## La₂ScYO₆ (No. 164)
PBEsol0 results
calculated minimum direct band gap: 4.060 eV

## hydrogen iodide (No. 36)
GLLB-SC results
calculated minimum direct band gap: 5.612 eV

## Ni3Cu3Al2 (P-4m2)
DFT (PBE) results
electronic density of states near the Fermi level (within about 0.2 eV): 0.331 states/eV per atom

## YSc3Ni4Sb4 (P-43m), at 12 GPa
HSEsol results
calculated minimum direct band gap: 0.443 eV

## Zn₆SeTe₅ (No. 156), uniaxially strained by -2% along [11̄00]
DFT (PBEsol) results
mean atomic volume: 26.8 Å^3/atom

## ordered Sn₀.₂₅Si₀.₇₅ (No. 156), uniaxially strained by +3.6% along [11̄00]
mBJ+SOC results
calculated energy gap: 0.20 eV

## w-boron nitride (No. 186), -1.6% isotropic strain within the (112̄0) plane
GLLB-SC results
m_h* (harmonic average over directions): 0.699 m_e

## NiCo₃Si₄ (No. 146), (0001) biaxial strain, ε_∥ = +3%, ε_⊥ = 0
DFT (r2SCAN) results
electronic density of states near the Fermi level (within about 0.2 eV): 0.402 states/eV per atom

## HgSiCS (P3m1)
RPBE results
remark: doubtful: the gap is so narrow that the bands may be inverted
m_e*: 0.08 m_e

## α-tin(II) oxide, relaxed from Cmce
r²SCAN+D3(BJ)-ATM results
mean atomic volume: 17.4 Å^3/atom
measured: volume 18.13 Å³/atom (296 K, diffraction)

## ordered GeS₀.₂₅Te₀.₇₅ (No. 6)
DFT-LDA results
m_h* (harmonic average over directions): 0.123 m_e

## ordered Mg₀.₂₅Zn₀.₇₅O (No. 8), -4.5% isotropic strain within the (100) plane
DFT (PBE) results
m_e*: 0.21 m_e

## ordered SnS₁.₅Se₀.₅ (No. 156)
B3LYP results
calculated energy gap: 1.72 eV

## NiPtK₄ (No. 166)
DFT (PBEsol) results
remark: doubtful
electronic density of states near the Fermi level (within about 0.2 eV): 0.725 states/eV per atom

## pyrite-type CdS₂, uniaxially strained by +2% along [111]
DFT (PBEsol) results
ε(0): 14.6

## CsRbNaScF6 (P4/nmm)
PBE0 results
calculated energy gap: 10.31 eV

## tetragonal platinous oxide
DFT (PBEsol) results
frequency of the lowest Γ-point optical mode (negative values denote imaginary frequencies): 135.5 cm⁻¹

## α-cristobalite-like CO2 (P41212)
DFT (r2SCAN) results
mean atomic volume: 7.5 Å^3/atom
measured: CO2 (Pa-3): volume 14.82 Å³/atom (150 K, diffraction)

## Ba2AlTaO6 (P4/mmm)
SevenNet-0+D3(BJ) (machine-learned potential) results
frequency of the lowest Γ-point optical mode (negative values denote imaginary frequencies): 99.45 cm⁻¹

## Ni₂PtRuGe₄ (No. 6), -0.75% isotropic strain within the (010) plane
PET-OMat-S (machine-learned potential) results
mean atomic volume: 14.7 Å^3/atom

## rocksalt cadmium(II) selenide
DFT (PBE) results
lattice parameter a: 5.748 Å
crystallographic density D_x: 6.695 g/cm³
average nearest-neighbor distance: 2.874 Å
measured: CdSe (cadmoselite, wurtzite type, P63mc): density 5.66 g/cm³ (X-ray density)

## gamma-CuTi
MACE-MPA-0 (machine-learned potential) results
total energy with respect to the P6̄m2 structure: -245.7 meV atom⁻¹

## lithium calcium orthosilicate (No. 152), uniaxially strained by +2.4% along [0001]
DFT (PBEsol) results
calculated minimum direct band gap: 4.936 eV

## Al₃P₂As (No. 119)
DFT (PBE) results
mean atomic volume: 21.8 Å^3/atom

## Hf₄Co₄Si₇ (No. 139), under uniaxial strain of +2% in the [001] direction, other dimensions fixed
LAK results
electronic density of states near the Fermi level (within about 0.4 eV): 0.404 states/eV per atom

## GaNaSiO₄ (No. 24), at p = 3 GPa
DFT (PBEsol) results
m_e*: 0.40 m_e

## VLiF₃ (No. 148), -3% isotropic strain within the (0001) plane
WC results
magnetic moment per atom: 0.00 μB/atom

## Th2CeO6 (Immm), +0.8% uniaxial strain along [001]
DFT (r2SCAN) results
distance from Ce to its farthest first-shell neighbor: 2.387 Å

## B6N5As (P-62m)
GFN1-xTB (tight binding) results
remark: without LO-TO splitting
highest optical phonon frequency at Γ: 1386 cm⁻¹

## ordered GaTe₀.₇₅Se₀.₂₅ (No. 156)
PBE0@PBE results
calculated energy gap: 1.44 eV

## ZnCdCaS₃ (No. 156), -1% isotropic strain within the (0001) plane
DFT (PBE) results
strain energy: 1.540 meV atom⁻¹
average in-plane stress (σ_xx + σ_yy)/2 (tensile > 0): -0.840 GPa

## indium monoiodide, two-dimensional crystal, -0.8% in-plane biaxial strain
DFT (PBEsol) results
average nearest-neighbor distance: 3.172 Å
vertical distance between the top and bottom atoms: 3.536 Å
min. In–1NN distance: 3.172 Å
distance from In to its farthest first-shell neighbor: 3.363 Å